GdPtAu in Pnma, No. 62 was studied in r²SCAN, where its volume equals 21.0 Å³/atom.
AuPO₄ in C2/c, No. 15 was studied in HSE, where its volume equals 14.7 Å³/atom.
BaCuAuO₄ in C2/m, No. 12 was studied in r²SCAN, where its volume equals 16.6 Å³/atom.
CuInGeSe₄ in I4̄, No. 82 was studied in HSE06+D3, where its volume equals 24.3 Å³/atom.
Within r²SCAN, Hf₂BI in P6₃/mmc, No. 194 is found to have a volume of 19.4 Å³/atom.
LiHS in P4/nmm, No. 129 was studied in r²SCAN, where its volume equals 17.1 Å³/atom. In the lab, LiHS (Ama2) shows a volume of 15.90 Å³/atom (diffraction).
Within r²SCAN, Sr₂MnBi₂ in P6̄m2, No. 187 is found to have a volume of 34.8 Å³/atom.
CoF₃ in Ibam, No. 72 was studied in r2SCAN+U, where its volume equals 13.3 Å³/atom. In experiments on CoF3 (R-3c), the volume is 12.09 Å³/atom (diffraction).
Within GGA-PBE, HfNiRhSi in P6₃mc, No. 186 is found to have a volume of 15.0 Å³/atom.
LiVRe₂O₆ in R3, No. 146 was studied in r2SCAN+U, where its volume equals 10.3 Å³/atom.
Ba₂TcO₄ in C2/m, No. 12 was studied in HSE, where its volume equals 18.9 Å³/atom.
Within r2SCAN+rVV10, CuAuIn₂Te₄ in P4̄2m, No. 111 is found to have a volume of 31.6 Å³/atom.
Cs₄IrO₄ in C2/m, No. 12 was studied in r²SCAN, where its volume equals 24.8 Å³/atom.
ordered Cs₀.₅Rb₀.₅Te in Pmc2₁, No. 26 was studied in r2SCAN+rVV10, where its volume equals 41.4 Å³/atom.
Na₂LiCoO₄ in P1̄, No. 2 was studied in r²SCAN, where its volume equals 9.7 Å³/atom.
Within r²SCAN, U₄BeSi₃ in Cmc2₁, No. 36 is found to have a volume of 18.1 Å³/atom.
BaMn2Ge2 in I4/mmm was studied in GGA-PBE, where its volume equals 21.6 Å³/atom.
CsAlF₄ in I4₁/amd, No. 141 was studied in HSE, where its volume equals 23.4 Å³/atom. Experimentally, CsAlF4 (P-62m) has a volume of 16.12 Å³/atom (diffraction).
Within GGA-PBE, TiNb2Ga in P42/mmc is found to have a volume of 17.1 Å³/atom.
LiYb2In3 in P-6m2 was studied in r²SCAN, where its volume equals 25.3 Å³/atom.
LiCaN in Pnma, No. 62 was studied in r2SCAN+rVV10, where its volume equals 14.0 Å³/atom.
Mg2NiH4 in Fd-3m (no spin) was studied in r²SCAN, where its volume equals 9.1 Å³/atom. Experiment gives Mg2NiH4 (C2/m) a volume of 9.81 Å³/atom (diffraction).
ThCuSn in P63/mmc was studied in r²SCAN, where its volume equals 23.8 Å³/atom.
Rb₂BaCl₄ in I4/mmm, No. 139 was studied in r2SCAN+rVV10, where its volume equals 41.4 Å³/atom.
Within r2SCAN+rVV10, LiAl(PO4)(OH) in P-1 is found to have a volume of 8.8 Å³/atom. Experiment gives it a volume of 8.90 Å³/atom (diffraction).
YInO₂ in P6₃mc, No. 186 (spin-restricted) was studied in GGA-PBE, where its volume equals 18.2 Å³/atom.
Within GGA-PBE, PbSnF₄ in P3₁21, No. 152 is found to have a volume of 18.0 Å³/atom.
Within HSE, HgPdO2 in C2/m is found to have a volume of 15.1 Å³/atom.
Within GGA-PBE, Cs₂KMnF₆ in I4/mmm, No. 139 is found to have a volume of 19.5 Å³/atom.
Within r²SCAN, NiB in Pbca is found to have a volume of 8.0 Å³/atom. As measured, NiB (Cmcm) has a volume of 8.02 Å³/atom (diffraction).
Bi₂TeSI₂ in Pmn2₁, No. 31 was studied in HSE06+D3, where its volume equals 31.8 Å³/atom.
LiSrWF₈ in I4̄, No. 82 was studied in r2SCAN+U, where its volume equals 13.2 Å³/atom.